DFT results

Formula; Symmetry; System; Functional; Remark; Result; measured
LiGaO2; Cmmm; -; HSE06@PBE; -; computed minimum direct band gap 4.388 eV; LiGaO2 (Pna21): band gap = 5.6 eV (powder, optical band gap)
CrVO4 (chromium(III) vanadate); I41md; shear strain of +1.5% between the [100] and [001] directions; GGA-PBE; -; "⟨d_NN⟩ 1.857 Å; shortest V nearest-neighbour distance 1.785 Å; longest V–neighbour distance in the first coordination sphere 2.127 Å"; -
W4S5Se3; P3m1; under biaxial strain of -1% in the (0001) plane; PBE+D3(BJ); -; "hole effective mass (harmonic mean over directions) 1.044 m0; ΔE vs. the undeformed cell 3.232 meV/atom; average in-plane normal stress (+ tensile, − compressive) -2.809 GPa"; -
Ag3Cd; P63/mmc; -; GGA-PBE; doubtful; electronic density of states near the Fermi level (within about 0.2 eV) 0.219 states/eV per atom; -
HfN (hafnium(III) nitride); P63/mmc; -; PET-OMat-S (machine-learned potential); -; atomic volume 11.7 Å³/atom; HfN (Fm-3m): volume = 11.53 Å³/atom (diffraction)
Na2SO; P31m; -; GGA-PBE; -; E_f -1.01 eV per atom; -
Mn6IrNiN2; Fm-3m; -; GGA-PBE; -; atomic volume 11.5 Å³/atom; -
NiTiCl6; R3; under biaxial strain of +3% in the (0001) plane; rev-vdW-DF2; -; atomic volume 23.1 Å³/atom; -
Li3Co2CuO6; C2/m; -; GGA-PBEsol; -; E_f -1.44 eV per atom; -
TiSi5C6; P3m1; -; r²SCAN; -; atomic volume 10.8 Å³/atom; -
MgZn2Te3; Cm; +1% uniaxial strain along [100]; GGA-PBEsol; -; "ΔE vs. the undeformed cell 0.461 meV/atom; longitudinal stress in uniaxial tension (+) or compression (−) 0.498 GPa"; -
Cu3Au-type PdCu3; -; under biaxial strain of -1% in the (111) plane; r²SCAN; -; "a-axis length 3.659 Å; mass per unit volume 10.07 g cm⁻³; ⟨d_NN⟩ 2.571 Å; shortest Cu nearest-neighbour distance 2.571 Å; longest Cu–neighbour distance in the first coordination sphere 2.603 Å; ε_⊥ (normal to the (111) plane) 0.814 %"; unstrained PdCu3 (L1_2, Pm-3m): a = 3.65 Å
4H-zinc monoselenide; P63mc; -; GGA-PBE; -; computed minimum direct band gap 1.101 eV; ZnSe (F-43m): band gap = 2.82 eV
Mn2SSe; R-3m; +1.5% biaxial strain in the (0001) plane; GGA-PBEsol; without LO-TO splitting; highest Γ-point phonon frequency 246 cm⁻¹; -
Sn3C2Ge; I-4m2; +1.5% uniaxial strain along [110], other dimensions held; GGA-PBE; doubtful; electronic density of states near the Fermi level (within about 0.2 eV) 0.119 states/eV per atom; -
6H-carborundum; P63mc; starting from the P63mc structure; GGA-PBEsol; -; "C33 544.8 GPa; C44 158.2 GPa; total energy per atom referenced to the wurtzite (B4) structure -3.41 meV/atom; Voigt-Reuss-Hill Poisson ratio ν_VRH 0.175; Vickers hardness H_V from an empirical formula 27.90 GPa; polycrystalline P-wave velocity 12.11 km s⁻¹"; C33 = 564 GPa (6H, 300 K, ultrasonic resonance), C44 = 168 GPa (6H, 300 K, ultrasonic resonance), Poisson's ratio = 0.17 (6H), Knoop hardness = 2480 kgf/mm² (6H), longitudinal speed of sound = 13300 m/s (6H, 300 K, ultrasonic resonance)
Zn2PI; P3m1; -; GW (G0W0 from PBE); -; computed minimum direct band gap 1.690 eV; -
TaMo2N3; P-3m1; +0.75% biaxial strain in the (10-10) plane; r²SCAN; -; electronic density of states near the Fermi level (within about 0.4 eV) 0.409 states/eV per atom; -
MgCdZn2Te4; Pm; under biaxial strain of -0.75% in the (001) plane; GGA-PBE; -; atomic volume 32.0 Å³/atom; -
TiHf3C3N; R3m; +1% biaxial strain in the (0001) plane, other dimensions held; LDA; -; electronic density of states near the Fermi level (within about 0.2 eV) 0.195 states/eV per atom; -
SnSi5; P3m1; -; PET-OMAD-S (machine-learned potential); -; bulk elastic modulus 76 GPa; -
NbW3Se5Te3; Cm; -; PBE+D3(BJ); -; atomic volume 21.7 Å³/atom; -
cubic zirconium oxide sulfide; -; -; GGA-PBEsol; -; "softest optical mode frequency at q = 0 (negative if unstable) 137.5 cm⁻¹; ε_∞ (isotropic average) 7.889; direction-averaged n(0) 2.809; n_e − n_o 0.000"; -
Sn4SSe3; Pm; -; rev-vdW-DF2; -; hole effective mass (harmonic mean over directions) 0.331 m0; -
ScIn2AlN4; P4mm; +1.6% uniaxial strain parallel to [110]; PET-OMAD-S (machine-learned potential); -; "ΔE vs. the undeformed cell 2.114 meV/atom; longitudinal stress in uniaxial tension (+) or compression (−) 3.596 GPa"; -
PbHgTe2; R3m; +3.6% biaxial strain in the (0001) plane; HSE06@PBE; -; computed minimum direct band gap 0.876 eV; -
CoAuAg2; Pmm2; spins alternating (001) planes; GGA-PBEsol; -; atomic volume 15.3 Å³/atom; -
portlandite CaH2O2; -; +1.5% biaxial (0001) strain at constant perpendicular cell length; GW (G0W0 from LDA); -; computed minimum direct band gap 6.820 eV; -
Sc2GaAlO6; Cm; -; PW91; -; computed minimum direct band gap 2.922 eV; -
wurtzite ZnTe; P63mc; -; GGA-PBEsol; -; "C33 101.3 GPa; C44 19.66 GPa; Voigt-Reuss-Hill Poisson ratio ν_VRH 0.296; polycrystalline P-wave velocity 3.786 km s⁻¹; transverse acoustic velocity v_T in polycrystalline form 2.039 km s⁻¹; Debye temperature (elastic) 223.7 K"; "ZnTe (F-43m): Poisson's ratio = 0.3 (isotropic average of measured elastic constants), longitudinal speed of sound = 3.8 km/s (298 K); ZnTe (zincblende, F-43m): Debye temperature = 223 K (from elastic constants, low-temperature limit)"
GeHfO4; Cmmm; -0.8% uniaxial strain along [001]; vdW-DF-cx; -; computed minimum direct band gap 1.483 eV; -
Re2VS4Se2; -; two-dimensional (2D) nanosheet, biaxially strained in plane by +1%; rev-vdW-DF2; -; "electronic density of states near the Fermi level (within about 0.2 eV) 0.352 states/eV per atom; ΔE vs. the undeformed cell 2.185 meV/atom; mean in-plane 2D stress (positive = tensile) 1.300 N/m"; -